DFT results

| Formula | Space group | Case | Theory | Remark | Result | expt. |
|---|---|---|---|---|---|---|
| NbMoS2Se2 | C2/m | nanosheet, 2 ML | rVV10 | - | density of states N(E) averaged over approximately EF ± 0.2 eV 0.598 states/eV per atom | - |
| ScNi2Pt2Zn | Imm2 | - | r2SCAN | - | a-axis lattice constant 4.747 angstrom; lattice parameter b 5.320 angstrom; length of lattice vector c 6.947 angstrom; density 11.70 g/cm^3; average nearest-neighbor distance ⟨dNN⟩ 2.545 angstrom; average distance d_avg from Zn to the 16 nearest atoms 2.963 angstrom | - |
| Sr3Cr2O8 | C2 | - | HSE06 | doubtful | theoretical largest energy gap near the Fermi level 2.286 eV | - |
| Ba2LaRuO6 | P-1 | substitutional Ir on the Ru site (Ir_Ru), 1 of 4 replaced | r²SCAN+rVV10 | not the ground state | cell spin magnetic moment 11 μ_B; largest on-site spin moment 1.811 μ_B | - |
| Sr2RuRhSi2 | P-4m2 | neutral missing Si atom (v_Si), 24-site supercell | PBEsol | - | density of states N(E) averaged over approximately EF ± 0.4 eV 0.547 states/eV per atom | - |
| ZnCN2 | R-3m | - | r2SCAN | - | theoretical largest energy gap near the Fermi level 2.513 eV; theoretical energy gap between occupied and unoccupied states 2.513 eV | ZnCN2 (I-42d): band gap = 4.32 eV (indirect gap) |
| Pt2CuAl | I4/mmm | neutral missing Pt atom (v_Pt), 32-atom host supercell, chemical potentials taken from the elemental phases | r²SCAN+SOC | doubtful: it includes the strain energy of another functional's geometry | E_form 1.90 eV | - |
| Hf2IrAl3 | P63/mmc | neutral missing Al atom (v_Al), 36-atom host supercell, chemical potentials taken from the elemental phases | r²SCAN-L | doubtful: it includes the strain energy of another functional's geometry | E_form 2.57 eV | - |
| SrTl | - | film with its surfaces parallel to the (110) planes, roughly 8 Å in thickness, outermost Sr sites occupied by Mg | r2SCAN | - | theoretical band gap 0.00 eV | - |
| SrAuSbSe3(010) | P21/m | film thickness 8.0 Å | r2SCAN | doubtful: it includes the strain energy of another functional's geometry | specific surface energy 0.16 J m-2 | - |
| LaRuSbO6(11-20) | P312 | film thickness 7.9 Å | PBEsol | - | largest on-site spin moment 1.281 μ_B | - |
| NbZn2Al | P4/mmm | neutral N interstitial (N_i), 32-atom host supercell, chemical potentials taken from the elemental phases | r2SCAN | - | E_form 0.80 eV | - |
| ordered InP0.5Sb0.5(10-10) | P-3m1 | film thickness 6.9 Å | r2SCAN | - | specific surface energy 0.43 J m-2 | - |
| TiMo2Ge6 | C222 | Si substituting for Ge (next to 5 Ge, 2 Mo and 3 Ti), 1 in 24 | r2SCAN | - | density of states N(E) averaged over approximately EF ± 0.4 eV 0.364 states/eV per atom | - |
| InGaAlP3(110) | Cmc21 | film thickness 11.6 Å | r2SCAN | - | IP 5.64 eV | - |
| ordered SnS1.5Se0.5 | Cm | nanosheet, 2 ML | r²SCAN+D3(BJ) | - | hole eff. mass (directional harmonic avg.) 0.472 mₑ | - |